TM run on Zr₂VFe₃ (R3̄m), moments aligned in the same direction finished: net moment = 0.30 μB per atom
HISS+SOC run on V₃Ge (Cmcm) finished: calculated band gap = 0.00 eV [measured: V3Ge (A15, Pm-3n): band gap = 0 eV (a metal, no gap)]
DFT-PBEsol run on CrMo₃C₂N₂ (P6̄m2) finished: reflectance at 589 nm = 56.92 %, refractive index at 589 nm = 3.685, refractive index at 193 nm = 2.308
HSE06+D3 run on CH5NO2 (Pc), at 1 GPa finished: longest distance from C to its first shell of neighbours = 1.103 Å, change in volume = -5.045 %
hybrid DFT (HSE06) run on TaMoN₂ (Pmm2), ordered Pmm2 structure with 50% unlike-atom pairs finished: density of states within about 0.4 eV of the Fermi level = 0.314 states/eV per atom
hybrid DFT (HSE06) run on Mg3Cd2ZnSe6 (P-4m2) finished: density = 4.354 g/cm³, mean distance to the nearest neighbour = 2.566 Å, lattice constant a = 4.221 Å, lattice constant c = 17.92 Å, mean distance from the Se site to its 4 nearest neighbours = 2.586 Å
DFT (r2SCAN) run on 6H-Ba₄Ta₂O₉ (P6₃/m), uniaxial strain ∥ [11̄00]: -1.2% finished: volume = 17.7 Å³ per atom [measured: unstrained Ba4Ta2O9 (P63/m): volume = 17.83 Å³/atom (diffraction)]
SevenNet-0 (machine-learned potential) run on HfNbO₄ (I4̄m2) finished: lowest optical phonon at the zone centre (negative if imaginary) = 75.13 cm⁻¹
hybrid DFT (HSE06) run on HgBe7S6Se2 (P3m1) finished: onset of strong absorption (10 per μm) = 4.544 eV, reflectance at 589 nm = 18.05 %, refractive index at 589 nm = 2.476, extinction coefficient at 589 nm = 0.052, refractive index at 193 nm = 3.325, extinction coefficient at 193 nm = 0.702
TPSS run on zinc silicate-II, uniaxial strain ∥ [001]: -3% finished: calculated smallest direct gap = 3.038 eV [measured: unstrained Zn2SiO4 (willemite, R-3): band gap = 5.4 eV]
PET-MAD-S 1.6 (machine-learned potential) run on Ba4AsTe3 (Pm-3m), on the lattice of Ba4AsSe3 finished: shear modulus (Hill average) = 22.63 GPa, Young's modulus (Hill average) = 59.61 GPa, elastic constant C11 = 134.4 GPa, elastic constant C12 = 14.19 GPa, elastic constant C44 = 10.12 GPa, Poisson's ratio (Hill average) = 0.317
r2SCAN+D3(BJ) run on C₃Se₈ (P1̄), at p = 0.5 GPa finished: volume = 23.0 Å³ per atom